First-principles data

Crystal, Symmetry, System, Theory, Remark, Result, measured
indium(I) chloride (InCl), "Cmcm, no. 63", +0.75% equibiaxial strain in (001), DFT-LDA, -, calculated minimum direct band gap 0.791 eV, -
OSbSe, "I4/mmm, no. 139", -, DFT-LDA, -, lowest ω_opt(Γ) (< 0 if imaginary) 21.56 cm⁻¹, -
IO₆PtRb, "P312, no. 149", +1.6% equibiaxial strain in (112̄0), DFT (PBEsol), without LO-TO splitting, top zone-centre optical mode 639 cm⁻¹, -
GeNi₂Ru₂Si₃Sr₂, "C2, no. 5", -, HSE06 hybrid DFT, -, calculated E_g 0.00 eV, -
CHf₂Ru₆, "Fm3̄m, no. 225", -, HSE06 hybrid DFT, -, electronic density of states near the Fermi level (within about 0.2 eV) 0.492 states/eV per atom, -
IrPtTi₄, "P4/mmm, no. 123", -, r2SCAN meta-GGA, -, ρ_0λ along c 19.54 10⁻¹⁶ Ω m², -
Co2NiSi3P6, C2, -1.2% biaxial strain in the (010) plane, HSE06 hybrid DFT, -, elastic strain energy 2.347 meV/atom; half-trace of the in-plane stress tensor (compression negative) -1.867 GPa, -
MgPt₆Sn, "P4/mmm, no. 123", constrained to the MgPt₆Al lattice, r2SCAN meta-GGA, -, bulk resistivity at room temperature 22.5 μΩ cm, -
manganese thiochromite (MnCr₂S₄), "P1̄, no. 2", -, DFT (PBEsol), -, bulk modulus K 56 GPa, -
Ca₃O₄Zn, "Cmmm, no. 65", "[001] axis strained by -2.4%, remaining dimensions unchanged", DFT (PBEsol), without LO-TO splitting, top zone-centre optical mode 531 cm⁻¹, -
AsNTi₃, "P6₃/mmc, no. 194", -, DFT (PBEsol), without LO-TO splitting, top zone-centre optical mode 817 cm⁻¹, -
BeCd₂MgSSe₃, "Pm, no. 6", -, r2SCAN meta-GGA, without LO-TO splitting, top zone-centre optical mode 437 cm⁻¹, -
Ga₃Nb₂Pd₃, "C222, no. 21", -, r2SCAN meta-GGA, -, mean nearest-neighbour (NN) distance of gallium for a coordination number of 12 2.809 angstrom, -
palmierite-type Ba₃Nb₂O₈, -, -2.4% equibiaxial strain in (0001), SevenNet-l3i5 (machine-learned potential), -, elastic strain energy 5.678 meV/atom; half-trace of the in-plane stress tensor (compression negative) -2.133 GPa, -
Mg3BN3, P4/mmm, -, r2SCAN meta-GGA, doubtful: two programs disagree under PBEsol, c-axis phonon thermal conductivity κ_ph at T = 300 K 13.65 W/(m K), -
cinnabar-type mercuric selenide, -, +1.5% equibiaxial strain in (112̄0), HSE06+D3(BJ), without LO-TO splitting, top zone-centre optical mode 226 cm⁻¹, "unstrained HgSe (F-43m): highest zone-centre phonon 133 cm⁻¹ (90 K, Raman scattering)"